Simulation summary

Q: What does DFT (LDA) give for chalcopyrite MgSiAs2 in I-42d?
A: The bulk modulus B0 is 65 GPa.

Q: What does DFT-PBE give for Re3P in I-42m?
A: The mean density of states in a window of roughly ±0.4 eV centred on EF is 0.601 states/eV per atom.

Task: estimate the DFT-PBE result for Pb2ZrTiO6 in P4mm (remark: doubtful).
Answer: conduction-band effective mass 0.93 m0

Q: What does revPBE+D3(BJ) give for Cd5Hg3S4Se4 in R3m?
A: The ΔHf is -0.43 eV per atom.

Q: What does DFT-PBE give for L12 TiPd3 in Pm-3m?
A: The volume is 15.1 Å3/atom.
Experiment gives it a volume of 13.94 Å³/atom (diffraction).

Task: estimate the GW (G0W0 from LDA) result for SnSiO4 in Cmmm (+1.5% biaxial strain in the (010) plane, other dimensions held).
Answer: computed direct gap Eg,dir 3.757 eV

Q: What does DFT (r2SCAN) give for Sn2PbSi5 in Cmm2?
A: The distance from lead to the furthest atom in its first coordination sphere is 2.770 Å.

Task: estimate the DFT (r2SCAN) result for AuCuSnBi in P3m1.
Answer: ΔHf 0.00 eV per atom

Q: What does PET-OMat-S (machine-learned potential) give for Ta5MoN6 in P-6m2 (remark: without LO-TO splitting)?
A: The highest-frequency Γ mode without LO–TO splitting is 609 cm⁻¹.

Q: What does vdW-DF-cx give for ordered W0.25Mo0.75S2 in Imm2 (+0.8% biaxial strain in the (010) plane) (remark: doubtful)?
A: The conduction-band effective mass is 0.61 m0.

Q: What does rev-vdW-DF2 give for In3GaTe2Se2 in P3m1?
A: The volume is 31.8 Å3/atom.

Q: What does hybrid DFT (HSE06) give for Na2Li2TeSe3 in P3m1 (at 0.5 GPa)?
A: The computed band gap Eg is 0.88 eV.

Task: estimate the DFT-PBE result for LiMg6GaO8 in P4/mmm.
Answer: total (electronic + ionic) dielectric constant 16.0

Task: estimate the DFT-PBEsol result for AgTaO3 in Pm-3m (remark: without LO-TO splitting).
Answer: highest-frequency Γ mode without LO–TO splitting 562 cm⁻¹

Task: estimate the DFT-PBEsol result for ordered Zr0.5Ti0.5N in P-6m2.
Answer: mean density of states in a window of roughly ±0.2 eV centred on EF 0.273 states/eV per atom

Task: estimate the DFT (r2SCAN) result for NaBiO2 in P63/mmc.
Answer: computed direct gap Eg,dir 2.021 eV

Q: What does DFT-PBE give for KSrCO3F in P-6m2 (+1% biaxial strain in the (0001) plane)?
A: The strain component in the direction normal to (0001) is -0.368 %.

Task: estimate the PBE+D3(BJ) result for Zn2PCl in P3m1.
Answer: ΔHf -0.43 eV per atom

Q: What does optB88-vdW give for VWMo2S8 in P-6m2 (on the lattice of TaWMo2S8)?
A: The net magnetic moment μ is 0.06 μB per atom.

Q: What does hybrid DFT (HSE06) give for SiGe in P-6m2 (at 0.5 GPa) (remark: doubtful: the step to a band edge, which was taken from another method's bands, may not hold here)?
A: The computed band gap Eg is 0.73 eV.
As measured, Si0.5Ge0.5 (alloy, amorphous) has an optical gap of 1.43 eV (film, hydrogenated a-Si,Ge:H, about 50 at.% Ge, magnetron sputtered, Tauc plot).

Q: What does DFT-PBEsol give for CdCoO2 in Pmc21 (spins alternating (100) planes)?
A: The volume is 13.5 Å3/atom.

Q: What does PBE+U give for Ca3Fe2O5 in Immm?
A: The ΔHf is -2.53 eV per atom.

Task: estimate the PET-MAD-S 1.6 (machine-learned potential) result for ZnCd2F2Br4 in P4/mmm.
Answer: volume 27.3 Å3/atom

Q: What does DFT (LDA) give for Mg4Cl5F3 in P-43m?
A: The computed band gap Eg is 3.28 eV.

Q: What does DFT (LDA) give for a 2D sheet of BiAsSe2Te (-1% biaxial strain in its plane) (remark: doubtful)?
A: The CBM depth below vacuum is 5.16 eV.

Q: What does PET-MAD-S 1.6 (machine-learned potential) give for ordered PbS0.375Se0.625 in C2/m?
A: The ΔHf is -0.69 eV per atom.

Q: What does DFT-PBE give for CsCuBr3 in C2221 (-1.5% biaxial strain in the (010) plane)?
A: The computed band gap Eg is 0.23 eV.
Experimentally, unstrained CsCuBr3 (orthorhombic, face-sharing octahedral dimers, C2221) has a band gap of 1.8 eV (powder, 300 K, diffuse reflectance UV-Vis).

Task: estimate the MACE-MPA-0+D3(BJ) (machine-learned potential) result for ordered Mg0.5Zn0.5Se in P63mc.
Answer: Voigt–Reuss–Hill shear modulus 19.82 GPa, isotropic Young's modulus in the Voigt–Reuss–Hill (VRH) scheme 53.18 GPa, C11 86.14 GPa, C12 46.43 GPa, C13 36.53 GPa and C33 92.88 GPa

Q: What does DFT (r2SCAN) give for PbSc2B2O7 in R32?
A: The unit-cell parameter a is 5.173 Å, the lattice constant c is 26.15 Å, the D_calc is 3.541 g/cm^3 and the mean nearest-neighbour distance is 1.608 Å.

Q: What does DFT-PBE give for Li2CoNiO4 in Imma (started as Imma (form 1))?
A: The net magnetic moment μ is 0.13 μB per atom.

Q: What does AM05 give for BaAlGaO3Br2 in P-62c (remark: doubtful)?
A: The mh* (harmonic average over directions) is 0.734 m0.

Task: estimate the PET-OMat-S (machine-learned potential) result for Pd2CuAg in C2/m.
Answer: ΔHf -0.07 eV per atom